First-principles data

Crystal & Space group & System & measured & Theory & Remark & Result \\
\hline
trigonal Ca2MgO3 & P-3m1, no. 164 & - & - & LDA & - & calculated direct band gap 4.276 eV \\
orthorhombic BaMgF4 & Cmcm, no. 63 & (010) face, film thickness 14.4 Å & bulk BaMgF4 (Cmc21): optical gap = 9.5 eV (absorption onset from transmission and excitation spectra) & HISS+SOC & - & calculated direct band gap 9.749 eV \\
trigonal CdTiTeO6 & P312, no. 149 & (11-20) face, film thickness 7.7 Å & - & HSE06 & - & calculated direct band gap 3.693 eV \\
monoclinic BeTlCl3 & C2/m, no. 12 & (001) face, film thickness 10.5 Å & - & r2SCAN+SOC & - & calculated direct band gap 4.474 eV \\
tetragonal Ga5As4Sb & I-4, no. 82 & (100) face, film thickness 9.1 Å & - & sX-LDA & - & calculated direct band gap 1.288 eV \\
tetragonal Ga4GeSb2Te & I-42m, no. 121 & (100) face, film thickness 6.0 Å & - & HSE06 & - & calculated direct band gap 0.685 eV \\
orthorhombic Pb4CdS5 & Immm, no. 71 & (100) face, film thickness 8.2 Å & - & HSE06 & doubtful: the cells may differ in a second way, such as a distortion that only some of them made, so their differences needn't come from the stated change & calculated direct band gap 2.085 eV \\
monoclinic WMo2S3Te3 & Cm, no. 8 & nanosheet, 1 ML & - & HSE06+D3(BJ) & - & calculated direct band gap 1.856 eV; hole effective mass mh* harmonically averaged over directions 2.842 m0 \\
Mo2Se3Te & P2/m & sheet, 1 layer & Mo2Se3Te (alloy, P63/mmc): optical gap = 1.42 eV (1 layer, photoluminescence peak) & r2SCAN+D3(BJ) & - & calculated direct band gap 1.452 eV \\
tetragonal Ca3Al2O6 & I4/mmm, no. 139 & (101) face, film thickness 3.6 Å & - & PBEsol & - & calculated direct band gap 3.220 eV \\
orthorhombic In2AlAs3 & Cmc2_1, no. 36 & (110) face, film thickness 4.1 Å & - & r2SCAN & - & calculated direct band gap 2.386 eV \\
monoclinic NaO4I & C2/c, no. 15 & - & - & PBEsol & doubtful: it relaxed to a cell whose proportions differ from the given one's by over 8% & calculated direct band gap 1.850 eV \\
MgSe2 & C2/m & (010) surface, 8.9 Å film & - & HSE06 & - & calculated direct band gap 0.814 eV \\
orthorhombic PbTi2O5 & Pmmn, no. 59 & - & - & r2SCAN & - & calculated direct band gap 2.918 eV \\
tetragonal InGa4Sb5 & I-4, no. 82 & (100) face, film thickness 4.9 Å & - & HISS+SOC & - & calculated direct band gap 0.877 eV \\
monoclinic Cd5SSe2Te2 & Cm, no. 8 & - & - & HSE06 & - & calculated direct band gap 1.308 eV \\